1. zinc-blende cuprous bromide: PET-OMat-S (machine-learned potential) volume 23.2 Å³ per atom [lab value: volume = 23.09 Å³/atom (diffraction)]
2. In2GaN3 (P-3m1): GFN1-xTB (tight binding) volume 13.1 Å³ per atom